wurtzite AlAs in P63mc, on the lattice of GaAs
functional: PET-OMAD-S (machine-learned potential)
remark: without LO-TO splitting
highest Γ-point phonon frequency: 357 cm-1
lab value: unstrained AlAs (zinc blende, F-43m): highest zone-centre phonon 363 cm⁻¹ (Raman)

Li2SrTa2O7 in I4/mmm, +2.4% biaxial strain in the (001) plane, other dimensions held
functional: SevenNet-l3i5 (machine-learned potential)
remark: without LO-TO splitting
highest Γ-point phonon frequency: 756 cm-1

Mg2PCl in R3m, +2.4% biaxial strain in the (0001) plane, other dimensions held
functional: GGA-PBE
remark: without LO-TO splitting
highest Γ-point phonon frequency: 383 cm-1

CaPd5Se in P4/mmm, tetragonal
functional: GGA-PBEsol
remark: without LO-TO splitting
highest Γ-point phonon frequency: 237 cm-1

vacancy-ordered double perovskite cesium chlorostannate
functional: r²SCAN
remark: without LO-TO splitting
highest Γ-point phonon frequency: 299 cm-1
lab value: highest zone-centre phonon 308 cm⁻¹ (vacancy-ordered double perovskite, powder, Raman spectroscopy)

CdSnAsBi in R3m, rhombohedral
functional: PET-OMAD-S (machine-learned potential)
remark: without LO-TO splitting
highest Γ-point phonon frequency: 211 cm-1

BaCoSnSe4 in I-4
functional: SevenNet-0 (machine-learned potential)
remark: without LO-TO splitting
highest Γ-point phonon frequency: 214 cm-1

titanium(IV) oxide in Pnma, orthorhombic, shear strain of +2.25% between the [100] and [001] directions
functional: GFN1-xTB (tight binding)
remark: doubtful: it relaxed to a cell whose proportions differ from the given one's by over 8%; without LO-TO splitting
highest Γ-point phonon frequency: 818 cm-1
lab value: unstrained TiO2 (rutile, P42/mnm): highest zone-centre phonon 826 cm⁻¹ (B2g, highest Raman-active mode)

HgSb3 in Pm-3m, on the lattice of HgBi3
functional: MACE-MPA-0 (machine-learned potential)
remark: without LO-TO splitting
highest Γ-point phonon frequency: 42 cm-1

InN in F-43m
functional: GFN1-xTB (tight binding)
remark: without LO-TO splitting
highest Γ-point phonon frequency: 425 cm-1
lab value: InN (F-43m): highest zone-centre phonon 457 cm⁻¹ (film, Raman scattering)

tetragonal lead(II) titanate, in the BaTiO3 lattice
functional: SevenNet-l3i5+D3(BJ) (machine-learned potential)
remark: without LO-TO splitting
highest Γ-point phonon frequency: 618 cm-1
lab value: unstrained PbTiO3 (tetragonal, P4mm): highest zone-centre phonon 794 cm⁻¹ (single crystal, A1(LO3) mode, Raman)

alpha-tellurium(IV) oxide, (001)-plane biaxial strain: +0.8%
functional: GGA-PBE
remark: without LO-TO splitting
highest Γ-point phonon frequency: 727 cm-1
lab value: unstrained TeO2 (alpha-TeO2 tetragonal, P41212): highest zone-centre phonon 784 cm⁻¹ (single crystal, polarized Raman)

TiTaRu2 in Fm-3m, at 3 GPa
functional: GGA-PBE
remark: without LO-TO splitting
highest Γ-point phonon frequency: 218 cm-1

V4CN3 in Cmmm, orthorhombic
functional: GGA-PBE
remark: without LO-TO splitting
highest Γ-point phonon frequency: 713 cm-1

Ga5CuS8 in P-42m, tetragonal
functional: PET-OMat-S+D3(BJ) (machine-learned potential)
remark: without LO-TO splitting
highest Γ-point phonon frequency: 390 cm-1

ordered AlP0.25As0.5Sb0.25 in R3m, rhombohedral
functional: r²SCAN
remark: without LO-TO splitting
highest Γ-point phonon frequency: 432 cm-1